{"compound": "Si-I", "method": "PET-OMAD-S (machine-learned potential)", "modulus of rigidity (Hill average) [GPa]": 50.73, "VRH-averaged elastic modulus E [GPa]": 127.6, "total-energy difference E − E_C2/m [meV/atom]": -74.08, "νH": 0.258, "theoretical Vickers hardness (Hv, empirical model) [GPa]": 7.661, "vL (polycrystal) [km s⁻¹]": 8.177, "experimental value": "shear modulus = 66.6 GPa (isotropic aggregate from single-crystal data), Young's modulus = 165 GPa (bulk), Poisson's ratio = 0.23 (substrate), Knoop hardness = 1150 kgf/mm² (diamond, 300 K), longitudinal speed of sound = 9.101 km/s"}
{"compound": "TaMoIr2 intermetallic", "space_group": "P4/mmm", "method": "PBEsol", "atomic volume [Å³ per atom]": 15.1}
{"compound": "SnGe", "space_group": "P63mc", "method": "PW91", "atomic volume [Å³ per atom]": 29.7}
{"compound": "6H-CdI2", "space_group": "P-3m1", "system": "-3% biaxial strain in the (0001) plane", "method": "PET-OMAD-S+D3(BJ) (machine-learned potential)", "energy relative to the unstrained structure [meV/atom]": 10.26, "average in-plane stress (σxx + σyy)/2 (tensile > 0) [GPa]": -1.846}
{"compound": "NaO (sodium oxide)", "space_group": "Immm", "system": "-2.4% biaxial strain in the (010) plane", "method": "GW (G0W0@PBE)", "theoretical band gap [eV]": 5.01}
{"compound": "Ti2MoNi intermetallic", "space_group": "P4/mmm", "method": "EAM (force field)", "incompressibility [GPa]": 139}
{"compound": "ordered RbCl0.6Br0.4", "space_group": "Immm", "system": "-0.5% biaxial strain in the (001) plane", "method": "MACE-MPA-0 (machine-learned potential)", "energy relative to the unstrained structure [meV/atom]": 0.134, "average in-plane stress (σxx + σyy)/2 (tensile > 0) [GPa]": -0.111}
{"compound": "RuPt intermetallic", "space_group": "P4/mmm", "system": "on the lattice of FeRu", "method": "PBEsol", "theoretical band gap [eV]": 0.00}
{"compound": "AuIn3PAs3", "space_group": "Amm2", "method": "PBE", "enthalpy of formation [eV per atom]": -0.09}
{"compound": "Ga4Al2P3As3", "space_group": "P3m1", "method": "GFN1-xTB (tight binding)", "atomic volume [Å³ per atom]": 22.6}
{"compound": "CoNiGe2 (cobalt nickel germanide)", "space_group": "Pmc21", "system": "+2% biaxial strain in the (100) plane", "method": "WC", "electronic DOS in a window of about ±0.2 eV centered on the Fermi energy [states/eV per atom]": 0.425}
{"compound": "PtCu3Sn4 intermetallic", "space_group": "P2/m", "system": "+1% biaxial strain in the (010) plane", "method": "LDA", "electronic DOS in a window of about ±0.2 eV centered on the Fermi energy [states/eV per atom]": 0.334, "energy relative to the unstrained structure [meV/atom]": 1.408, "average in-plane stress (σxx + σyy)/2 (tensile > 0) [GPa]": 1.147}
{"compound": "AuC6 (gold carbide)", "space_group": "P6/mmm", "system": "at 12 GPa", "method": "r²SCAN+SOC", "atomic volume [Å³ per atom]": 10.5}
{"compound": "In2GaPAs2", "space_group": "P3m1", "method": "PET-OMAD-S (machine-learned potential)", "modulus of rigidity (Hill average) [GPa]": 28.06, "VRH-averaged elastic modulus E [GPa]": 72.70, "single-crystal elastic constant C11 [GPa]": 100.3, "single-crystal elastic constant C12 [GPa]": 39.87, "single-crystal elastic constant C13 [GPa]": 34.01, "single-crystal elastic constant C33 [GPa]": 117.7}
{"compound": "orthorhombic InS", "space_group": "Pnnm", "system": "+3% shear strain between [100] and [001]", "method": "PBEsol", "remark": "without LO-TO splitting", "top zone-centre optical mode [cm-1]": 318, "experimental value": "unstrained InS (Pnnm): highest zone-centre phonon = 317.6 cm⁻¹ (single crystal, 300 K, Raman scattering)"}
{"compound": "TiW3Al2C2 (titanium tungsten aluminum carbide)", "space_group": "P-3m1", "system": "P-3m1 order with 0% unlike pairs", "method": "PBEsol", "atomic volume [Å³ per atom]": 13.2}
{"compound": "C", "space_group": "Fd-3m", "system": "-2% biaxial strain in the (001) plane", "method": "CHGNet 0.3.0 (machine-learned potential)", "lowest zone-centre optic mode frequency (negative when imaginary) [cm-1]": 1087}
{"compound": "GeSiCSn", "space_group": "P3m1", "method": "PBEsol", "electronic DOS in a window of about ±0.4 eV centered on the Fermi energy [states/eV per atom]": 0.177}
{"compound": "HfGe3O8", "space_group": "Cm", "method": "PBEsol", "crystal density [g/cm^3]": 6.118, "b lattice parameter [Å]": 3.764, "lattice constant c [Å]": 6.477, "conventional unit cell angle β [degrees]": 106.2, "mean radius of the first coordination shell around the germanium site [Å]": 1.906}
{"compound": "ordered Ga0.5Al0.5N", "space_group": "P3m1", "method": "GW (G0W0@PBE)", "theoretical band gap [eV]": 4.08}
{"compound": "RbMg2AsSe", "space_group": "I-4m2", "system": "-1.5% biaxial strain in the (001) plane, other dimensions held", "method": "HSE06", "theoretical min. direct gap [eV]": 1.562}
{"compound": "Ge2Sb2Te5", "space_group": "Cm", "system": "+1.2% uniaxial strain along [010]", "method": "PBEsol", "unit cell dimension a [Å]": 13.34, "b lattice parameter [Å]": 6.079, "lattice constant c [Å]": 9.426, "crystal density [g/cm^3]": 6.277, "mean NN distance [Å]": 2.844, "min. Ge–1NN distance [Å]": 2.738, "experimental value": "unstrained Ge2Sb2Te5 (trigonal, P-3m1): density = 6.35 g/cm³ (single crystal, X-ray density)"}
{"compound": "BiSbSTe2", "system": "two-dimensional structure, -1% biaxial strain in its plane", "method": "PBE", "mean NN distance [Å]": 2.966, "thickness between the outermost atoms [Å]": 7.102, "min. Bi–1NN distance [Å]": 2.974, "longest center-to-vertex distance in the Bi coordination polyhedron [Å]": 3.055}
{"compound": "RuFeTe4 (ruthenium iron telluride)", "space_group": "P2/m", "system": "+2% uniaxial strain along [010]", "method": "LDA", "unit cell dimension a [Å]": 5.156, "b lattice parameter [Å]": 3.973, "lattice constant c [Å]": 6.224, "crystal density [g/cm^3]": 8.691, "mean NN distance [Å]": 2.529, "min. Fe–1NN distance [Å]": 2.494}